Calculated properties

We ran r2SCAN+rVV10 on one H2O molecule in amorphous TiO2 (at one cell's lowest site, centred 2.18 Å from the nearest atom of the undisturbed glass, closest contact H to O 1.60 Å) (remark: not checked against measurements; a learned potential made the glass; for the intact gas, which may also react with the glass) and found that its dissolution energy (referenced to the free gas, negative if favorable) is -0.57 eV and its zero-point energy correction to the solution energy is 0.12 eV.
We ran r2SCAN+rVV10 on the band of the Si-H stretch of SiH bonded to Ge and two Si (one mode per cell) at the reacting site after the step SiH4(g) → SiH3* + H* (at two bonded surface atoms (bare Ge and bare Ge)) on otherwise H-saturated Si(110) surface (computational cell 1.3 nm² in area) (remark: not checked against measurements; this method's intensities are noisy on Si and Ge, and weak ones by twofold or more; the product may have lower forms) and found that its absolute IR intensity A per cell (E-field perpendicular to the surface) is 7.7 km/mol.
When an O atom (bonded to 1 In and 2 Ga; 1.59 Å from the defect) at interstitial H (charge +1; as a hydroxyl; nearest metals Ga at 2.5 Å, Ga at 2.6 Å, In at 2.7 Å, Ga at 2.7 Å and In at 2.9 Å) in amorphous In-Ga oxide (In:Ga = 1:2) is calculated with HSE06 on r2SCAN geometries (remark: such values missed their lab check; a learned potential made the glass; includes a lasting rearrangement of the glass), the ¹⁷O NMR quadrupolar coupling parameter C_Q is 4.39 MHz.
We ran PBEsol on Mg-doped Σ5 (210)[001] symmetric tilt grain boundary in fcc Cu (areal solute density 1.17 atoms/nm²) (remark: the same calculation in r2SCAN missed its lab check) and found that its segregation energy at the most stable site, relative to the most stable site in bulk Cu (negative = bound) is -0.60 eV.
We ran r2SCAN on an O atom (bonded to 1 In and 2 Ga at 1.82 to 2.23 Å) in amorphous mixed oxide of indium, gallium and zinc in the atomic proportions 1:3:2 (quenched, defect-free, sample ID 2) (remark: such values missed their lab check; a learned potential made the glass) and found that its ¹⁷O NMR quadrupolar coupling parameter C_Q is 6.05 MHz and its quadrupole asymmetry parameter η is 0.27.
We ran HSE06 on Cl on S's site in free-standing monolayer GaS (remark: a lower bound, as the guest's own compounds aren't counted; not checked against measurements) and found that its defect formation energy in the neutral charge state, Ga-rich limit, Cl2 gas as the Cl reservoir is -0.15 eV and its defect formation energy in the neutral charge state, S-rich limit, Cl2 gas as the Cl reservoir is 1.40 eV.
We ran r2SCAN ΔSCF on a defect pair of a Mg-for-Si substitution and interstitial O (Mg_Si–O_i) in β-silicon nitride (charge -2, atom: Mg with 4 N at 1.94 to 2.02 Å and 1 O at 2.04 Å, part of the defect) (remark: such values missed their lab check, which had only other elements; the frozen core may make Mg's shifts 10 to 20% too large) and found that its Mg 2p BE shift referenced to the magnesium-on-silicon defect with charge -2 is 0.25 eV, its initial-state term of ΔEB(Mg 2p) (reference: Mg on the Si site, defect charge -2) is 0.22 eV and its final-state screening term in ΔEB(Mg 2p) relative to Mg_Si(q = -2) is 0.03 eV.
When ZrCl4 on unpassivated amorphous InGaZnO4 (molecular adsorbate, areal density 0.86 nm⁻²) is calculated with r2SCAN+rVV10 (remark: not checked against measurements; one small patch, and a learned potential made the glass), the adsorption energy E_ads (negative = exothermic) is -3.76 eV.
We ran RPBE on rescaled rev-vdW-DF2 geometries on TiAl(110) (γ phase, Al termination) with F on one top-plane Al site (Miller indices refer to the four-atom cell, F relaxes away from the lattice site) (remark: the same calculation in rev-vdW-DF2 missed its lab check on pure metals) and found that its E_sub (F from HF(g) − ½H2(g), Al to Al(s)) is -0.14 eV and its ΔE_seg (this site minus the equivalent site at 5.5 Å depth) is -2.17 eV.
We ran r2SCAN on a Ga atom (bonded to 4 O; 2.58 Å from the defect) at an O vacancy (charge +2; the missing O was bonded to 2 In and 2 Ga; nearest metals In at 2.2 Å, Ga at 2.4 Å, In at 2.5 Å, Ga at 2.6 Å and Ga at 3.4 Å) in a-In-Ga-O (cation ratio In:Ga = 3:1) (remark: not checked against measurements; a learned potential made the glass; includes a lasting rearrangement of the glass; without the cell's charged background, about 0.2 eV higher per unit of positive charge; with the core hole its sign may differ) and found that its initial-state gallium 1s core-electron binding energy minus its mean value in the film without defects is 0.10 eV and its Ga 1s binding energy shift without final-state effects, relative to the same atom in the absence of the defect is 0.36 eV.
We ran rev-vdW-DF2 on ω-tungsten diboride and found that its average volume per atom is 9.2 A^3/atom. In the lab, it shows a volume of 8.91 Å³/atom (diffraction).
We ran LAK on ScZn12 (space group I4/mmm) (at the r2SCAN equilibrium geometry) and found that its Sharvin conductance per unit area through the (001) plane is 0.604 ×10¹⁵ S/m², its Sharvin conductance per unit area through the (100) plane is 0.382 ×10¹⁵ S/m², its Sharvin conductance per unit area through the (110) plane is 0.402 ×10¹⁵ S/m², its Sharvin conductance per unit area through the (101) plane is 0.558 ×10¹⁵ S/m² and its Sharvin conductance per unit area through the (111) plane is 0.529 ×10¹⁵ S/m².
When non-resonant production of the fragment ion pair Y⁺ + OH⁻ by electron impact on gaseous Y(OH) is calculated with CCSD(T)//ωB97X-D3(BJ) (remark: not checked against measurements; a ground state's spin is unsure), the reaction threshold energy from thermochemistry at 0 K is 10.08 eV.
We ran a collision-limit estimate on PBE0-D3(BJ) on the gas-phase reaction AlMe2(NHtBu) → AlMe2 + NHtBu (remark: not checked against measurements) and found that its upper-bound log10 k(p→∞) at 200 °C, with k in s⁻¹ is -24.9, its upper-bound log10 k(p→∞) at 300 °C, with k in s⁻¹ is -17.0 and its upper-bound log10 k(p→∞) at 400 °C, with k in s⁻¹ is -11.6.
We ran r2SCAN on a defect pair of a C-for-Si substitution and a Mg-for-Si substitution (C_Si–Mg_Si) in α-quartz silica (q = -2) and found that its Bader charge of one O atom 0.7 Å from the defect center is -1.36 e, its Bader charge of one O atom 2.1 Å from the defect center is -1.39 e, its Bader charge of one O atom 2.4 Å from the defect center is -1.58 e, its Bader charge of one O atom 2.5 Å from the defect center is -1.38 e, its Bader charge of one O atom 2.7 Å from the defect center is -1.38 e and its Bader charge of one O atom 2.9 Å from the defect center is -1.58 e.
When gaseous Pt(CO)2 (name: dicarbonylplatinum) is calculated with r2SCAN-D4//ωB97X-D3(BJ) (remark: not checked against measurements), the vertical ionization energy is 9.14 eV, the vertical electron affinity (VEA) is 0.96 eV, the electron affinity E(optimized neutral) − E(optimized anion) is 1.19 eV and the VDE (anion) is 1.23 eV.
When an isolated neutral Ni–Se atom pair (pair energy minus the sum of the isolated-atom energies, lowest state found) is calculated with scalar-relativistic r2SCAN (remark: not checked against measurements), the E_int at R = 0.25 Å is 9761.6 eV, the E_int at R = 0.3 Å is 6429.1 eV, the E_int at R = 0.35 Å is 4285.6 eV, the E_int at R = 0.4 Å is 2911.8 eV, the E_int at R = 0.45 Å is 2057.5 eV and the E_int at R = 0.5 Å is 1503.5 eV.
We ran ωB97M-V//r2SCAN+rVV10 on the reaction HfCl2* + F* + SiCl4(g) → HfCl3* + SiFCl3(g) at a top Hf atom (originally bonded to 6 F) on HfF4(100) facet (periodic surface cell, 1.52 nm² in area) (remark: not checked against measurements; a state may be metastable) and found that its ligand uptake energy (negative = exothermic) is 0.06 eV.
When perovskite-type CaTiO3 with 2 Sc on the Ti sublattice and 1 vacancy on the O sublattice per 8 formula units (lowest-energy configuration found, zero stress, space group P1, pseudocubic axes with a ≤ b ≤ c) is calculated with r2SCAN+rVV10 (remark: not checked against measurements; the cell is polar, so this may be a frozen ferroelectric's response; includes local shifts around the defects), the ionic polarization calculated from formal charges is 13.3 μC/cm².
When a defect pair of a B-for-Mg substitution and a Mg monovacancy (B_Mg–V_Mg) in B1 magnesium oxide (most stable geometry for each charge state) is calculated with r2SCAN (remark: not checked against measurements), the relaxation volume for q = +1, EF at the VBM is 5.1 Å^3, the relaxation volume at charge +1, Fermi level at the bottom of the conduction band is 14.9 Å^3, the lowest (most negative or least positive) strain derivative of the formation energy among defect orientations, (001) biaxial tension, charge state +1, Fermi level at the valence band maximum is -109 meV/%, the biaxial strain coefficient of the defect formation energy ((001) plane, tensile positive), highest value over all orientations, charge state +1, Fermi energy at the valence-band edge is -25 meV/%, the strain derivative of the defect formation energy for uniaxial stress along [110] (tensile strain positive), charge state +1, EF at the VBM, minimum over defect orientations is -86 meV/% and the formation energy change per unit tensile strain under [110] uniaxial stress, highest value over orientations, q = +1, EF at the valence band maximum is 17 meV/%.
When the gas-phase ion-pair formation e⁻ + GaCl2(OPh) → GaCl2⁻ + OPh⁺ + e⁻ is calculated with ωB97M-V//ωB97X-D3(BJ) (remark: not checked against measurements), the reaction threshold energy from thermochemistry at 0 K is 8.32 eV.
When the reaction [RuCl2(CO)3]2(g) + 26/3 SiH2I2(g) → Ru2Si3(s) + 13/3 SiI4(g) + 4/3 SiHCl3(g) + 6 CO(g) + 8 H2(g) is calculated with ωB97M(2) with measured sublimation enthalpies and rev-vdW-DF2's formation energy of the solid (remark: the same calculation in ωB97M-V missed its lab check), the reaction enthalpy ΔH at T = 298 K is -1.64 eV.
When an In atom (bonded to 4 O at 2.03 to 2.08 Å) in amorphous mixed oxide of indium, gallium and zinc in the atomic proportions 4:1:1 (quenched, defect-free, sample ID 1) is calculated with LAK on r2SCAN geometries (remark: such values missed their lab check, which had only other elements; a learned potential made the glass), the ¹¹⁵In NQCC (C_Q) is 125 MHz.
We ran r2SCAN on an O atom (bonded to 2 Ga and 1 Zn; 2.70 Å from the defect) at interstitial H (charge -1; as H on metal; nearest metals Ga at 1.6 Å, Ga at 2.5 Å, Ga at 2.8 Å, Ga at 3.0 Å and Ga at 3.3 Å) in a-Ga-Zn-O (cation ratio Ga:Zn = 5:1) (remark: not checked against measurements; a learned potential made the glass; usually not the lowest form at this charge; without the cell's charged background, about 0.2 eV higher per unit of positive charge; with the core hole its sign may differ) and found that its initial-state oxygen 1s core-electron binding energy minus its mean value in the film without defects is -0.40 eV and its O 1s binding energy shift without final-state effects, relative to the same atom in the absence of the defect is 0.07 eV.